Computed values

DFT-r2SCAN gives Ti<sub>2</sub>Sn<sub>2</sub>Nb<sub>2</sub>N<sub>3</sub> (space group P-3m1) a formation energy from the elements of -1.07 eV atom⁻¹. r2SCAN+rVV10 predicts that TlAsO<sub>4</sub> (space group Cmcm) has an average volume per atom of 13.7 Å³ per atom. r2SCAN+U predicts that AuVO<sub>3</sub> (space group Pnna) has a net magnetic moment μ of 0.00 μ_B/atom. HSE06+D3 predicts that TiSi<sub>35</sub>C<sub>36</sub> (space group P3m1) has a calculated electronic band gap of 3.02 eV. r2SCAN+rVV10 gives HgCdIn<sub>4</sub>Se<sub>8</sub> (space group F-43m) a G of 18 GPa and an E-modulus of 49 GPa. DFT-r2SCAN gives La<sub>2</sub>Ir<sub>2</sub>O<sub>7</sub> (space group Cmc2<sub>1</sub>) (remark: the magnetic order is undecided) a largest local moment of 0.43 μ_B, a saturation magnetic polarisation J<sub>s</sub> of 0.12 T, a magnitude of the spin polarization at the Fermi level of 42 % and an energy gain of the FM state over the most stable alternative spin configuration of 1 meV per magnetic atom. r2SCAN+rVV10 predicts that V<sub>2</sub>Se<sub>9</sub> (space group C2/c) has a crystallographic density D<sub>x</sub> of 4.98 g/cm3, an energy relative to competing phases of -5 meV per atom and an E<sub>coh</sub> of 3.58 eV atom⁻¹. r2SCAN+U+rVV10 gives MoO3 (space group P21/c) an average volume per atom of 12.6 Å³ per atom. In the lab, MoO3 (Pnma) shows a volume of 12.69 Å³/atom (diffraction).